First-principles data

In experiments on LiSbO3 (Pnna), the volume is 10.78 Å³/atom (diffraction). r²SCAN+rVV10 gives LiSbO₃ [R3c, No. 161] (without spin polarization) a V/N of 10.1 Å3/atom.
DFT-r2SCAN gives the (111) facet of Li₂PdSb [F4̄3m, No. 216] (remark: on the second side of (111), O next to Li, H to Sb) an energy barrier for H₂O dissociation from the molecularly adsorbed state (r²SCAN) of 0.36 eV, a DFT-r2SCAN energy of side-by-side H₂O dissociation products of -0.62 eV and a transition-state (TS) energy for H₂O splitting at the r2SCAN level of -0.284 eV.
r²SCAN+rVV10 gives Ge4AsTe5 [Immm] a formation energy per atom of 0.03 eV/atom.
DFT-HSE06 gives LiBiO₂ [Ibam, No. 72] a calculated energy band gap of 3.13 eV.
DFT-PBEsol predicts that the (010) surface of CaCuIn2 [Cmcm] has a surface energy γ of 0.74 J m⁻².
DFT-r2SCAN gives a neutral vacant N site (VN) in GaTi₄N₃ [P6₃/mmc, No. 194] (nitrogen-rich environment) a defect formation enthalpy ΔHf of 3.44 eV.
DFT-r2SCAN gives ZnHf₃N₂ [P6₃/mmc, No. 194] a B0 of 182 GPa.
r²SCAN+rVV10 gives ScGa₂ [Imma, No. 74] a ρ of 5.84 g/cm³, a decomposition energy (negative if stable) of -16 meV/atom, a cohesive energy Ec of 4.07 eV/atom and a DOS(EF) of 0.50 per eV per atom.
DFT-HSE06 predicts that Hg₂CdO₂(SeO₄) [P1̄, No. 2] has a calculated energy band gap of 2.65 eV.
DFT-r2SCAN gives the (001) surface of La2Mn3ZnGe4 [P-4m2] a surface energy γ of 1.14 J m⁻².
r²SCAN+U predicts that the (221̄) facet of MgNiGe₂O₆ [C2/c, No. 15] has a surface energy γ of 1.17 J m⁻².
r²SCAN (on a learned potential's structures, which DFT didn't relax again where its forces were small, with any size correction from that potential's own relaxations) gives BaAl₄ [I4/mmm, No. 139] (ion: Al, by: vacancy, directions: 1) an Em(V_Al) along the lowest-barrier path of 0.52 eV.
DFT-r2SCAN gives Mn₆SbO₁₂ [R3̄, No. 148] a calculated energy band gap of 0.00 eV.
r²SCAN, against HSE06's band edges predicts that Ga incorporated on the Sn sublattice (GaSn) in Ti₂Sn₃O₁₀ [Cmm2, No. 35] has a distance of the deepest charge transition level from the closer band edge of 0.46 eV and an acceptor ionization energy of 0.46 eV.
DFT-r2SCAN gives Rb₃FeS₃ [Cmce, No. 64] a ρ of 3.14 g/cm³, a decomposition energy (negative if stable) of -22 meV/atom and a cohesive energy Ec of 3.44 eV/atom.
HSE06+TS (on r²SCAN+rVV10's structures) gives CrSiTe₃ [R3̄, No. 148] (scheme: MBD-FI, parts: layers) a HSE06+TS exfoliation energy of 20.3 meV/Å^2.